Calculated properties

LiCu2PSe4 in I-42m, #121 was studied in WC, where its volume equals 21 Å³/atom. Within rSCAN, Sc4SiSeS2 in P2/m, #10 (remark: doubtful: it includes the strain energy of another functional's geometry) is found to have a ΔHf of -1.8 eV per atom. Ni3S2 in R32 was studied in DFT-LDA, where its volume equals 12 Å³/atom. Experiment gives it a volume of 13.50 Å³/atom (diffraction). Mg2ScZrAu2Cu2 in P-4m2, #115 was studied in PET-OMat-S (machine-learned potential), where its ΔHf equals -0.5 eV per atom. Within optB88-vdW, TiPt2S2Se4 in P3m1, #156 (in the HfPt2S2Se4 lattice) (remark: doubtful: the gap is so narrow that the bands may be crossed or inverted) is found to have a calculated smallest valence-to-conduction band gap at the same k-point of 0.050 eV. Co2Ni4AlGe5 in I4/mmm, #139 was studied in DFT (r2SCAN), where its crystallographic density Dx equals 8.421 g cm⁻³, its mean nearest-neighbour (NN) spacing equals 2.498 Å, its unit-cell parameter a equals 4.093 Å, its lattice parameter c equals 17.48 Å and its mean bond length between the Co site and its 14 nearest neighbours equals 2.683 Å. Within DD-RSH-CAM, KLiPdCl6 in P312, #149 ((11-20)-plane biaxial strain: -2.4%) is found to have a calculated E_gap of 4.1 eV. Within DFT-LDA, WCo3Si4 in R3 is found to have a calculated E_gap of 0.0 eV. Rb2TlTaSe4 in I-42m was studied in rev-vdW-DF2, where its electron effective mass m* equals 1.01 m_e. ScInN2 in R-3m, #166 (at 5 GPa) was studied in PET-OMAD-S (machine-learned potential), where its lattice thermal conductivity (κxx + κyy + κzz)/3 at room temperature equals 14.28 W/m·K, its lattice thermal conductivity perpendicular to the c axis at room temperature equals 15.71 W/m·K, its c-axis κ_lat at room temperature equals 11.41 W/m·K and its average lattice thermal conductivity of the isotopically pure crystal at room temperature equals 14.29 W/m·K. Within PET-OMat-S (machine-learned potential), KCaI3 in R-3, #148 is found to have a GH of 4.30 GPa, a Hill Young's modulus EH of 11.51 GPa, an elastic constant C11 of 18.90 GPa, an elastic constant C12 of 10.84 GPa, an elastic constant C13 of 8.58 GPa and an elastic constant C33 of 15.08 GPa. Cd3HgSb4As4 in R3m, #160 ((0001)-plane biaxial strain: +4.5%) was studied in AM05, where its volume equals 26 Å³/atom. In2Al2P3Sb in R3m, #160 ((11-20)-plane biaxial strain: -1%) was studied in PET-OMat-S (machine-learned potential) (remark: without LO-TO splitting), where its top zone-centre optical mode equals 426 1/cm. BaNiS3 in P6_3/mmc, #194 was studied in PET-OMAD-S (machine-learned potential), where its softest optical mode frequency at q = 0 (negative if unstable) equals 37.73 1/cm. Within hybrid DFT (HSE06), BaS3 in P-421m is found to have a unit-cell parameter a of 6.900 Å, a lattice parameter c of 4.206 Å, a crystallographic density Dx of 3.873 g cm⁻³, a mean nearest-neighbour (NN) spacing of 2.348 Å, a distance from sulfur to the closest atom in its first coordination shell of 2.057 Å and a d_max from S to its first coordination shell of 2.057 Å. Experiment gives it a = 6.871, c = 4.168 Å (single crystal, X-ray diffraction) and a density of 3.94 g/cm³ (single crystal, X-ray density, X-ray diffraction). CdInAlSe3Te in P1 (+3.6% uniaxial strain along [100]) was studied in hybrid DFT (HSE06), where its calculated smallest valence-to-conduction band gap at the same k-point equals 2.136 eV. Within MACE-MPA-0 (machine-learned potential), Ti5Rh4Al in P4/mmm, #123 is found to have a volume of 15 Å³/atom. Within DFT (r2SCAN), Ag8CuNi in Cmmm (+3% biaxial strain in the (001) plane) (remark: doubtful) is found to have a DOS within ~0.2 eV of EF of 0.286 states/eV per atom and an elastic strain energy of 7.638 meV per atom. Within DFT (PBEsol), Sc2MnIr2Sn in P-3m1, #164 is found to have a DOS within ~0.2 eV of EF of 0.668 states/eV per atom, a spin polarization near the Fermi level of -19.90 %, a GH of 43.83 GPa, a Hill Young's modulus EH of 118.9 GPa, an elastic constant C11 of 228.2 GPa and an elastic constant C12 of 104.5 GPa. MgHgO2 in R-3m, #166 (at 4 GPa) was studied in evGW0@r2SCAN, where its calculated smallest valence-to-conduction band gap at the same k-point equals 3.729 eV. Within DD-r2SCANH, HfW2O8 in P-3m1, #164 ((0001)-plane biaxial strain: +1.6%) is found to have a calculated E_gap of 6.8 eV. Within hybrid DFT (HSE06), KSeO2F in P2_1/m, #11 (under uniaxial strain of +1.6% in the [100] direction) is found to have a volume of 20 Å³/atom. Within MS1, Li3LaSb2 in P-3m1 (on the lattice of Li3LaBi2) is found to have a calculated E_gap of 0.4 eV. Y2ZnAl3 in P6_3/mmc, #194 was studied in r2SCAN+D3(BJ)-ATM+SOC, where its ΔHf equals -0.5 eV per atom. CaB2SiO6 in R-3, #148 ((11-20)-plane biaxial strain: +2%) was studied in DFT (r2SCAN), where its softest optical mode frequency at q = 0 (negative if unstable) equals 175.8 1/cm, its orientationally averaged electronic relative permittivity εr,∞ equals 2.950 and its direction-averaged n(0) equals 1.717. BeHg6Te7 in R3m, #160 was studied in DFT (PBEsol), where its GH equals 14.60 GPa, its Hill Young's modulus EH equals 39.39 GPa, its elastic constant C11 equals 63.59 GPa, its elastic constant C12 equals 33.13 GPa, its elastic constant C13 equals 30.27 GPa and its elastic constant C33 equals 77.75 GPa. SnGeSi6 in Pmm2 (at 1 GPa) was studied in hybrid DFT (HSE06), where its volume equals 22 Å³/atom. ZnHgTe2 in P3m1 (+3% biaxial strain in the (11-20) plane, other dimensions held) was studied in SevenNet-l3i5 (machine-learned potential), where its elastic strain energy equals 15.08 meV per atom and its half-trace of the in-plane stress tensor (compression negative) equals 2.278 GPa. ZrPtGe in P-62m was studied in DFT (PBEsol), where its softest optical mode frequency at q = 0 (negative if unstable) equals 42.18 1/cm. D022 NbAl3 (under uniaxial strain of -1% in the [100] direction) was studied in DFT (PBEsol), where its DOS within ~0.2 eV of EF equals 0.161 states/eV per atom, its average Fermi velocity equals 2.931 10⁵ m/s, its elastic strain energy equals 1.054 meV per atom and its stress along the uniaxial loading direction (positive for tension) equals -2.174 GPa. CoCu3 in C2/m, #12 was studied in EAM (force field), where its volume equals 12 Å³/atom. CsKCd2SPo2 in Cm, #8 was studied in DFT-LDA, where its incompressibility equals 20 GPa.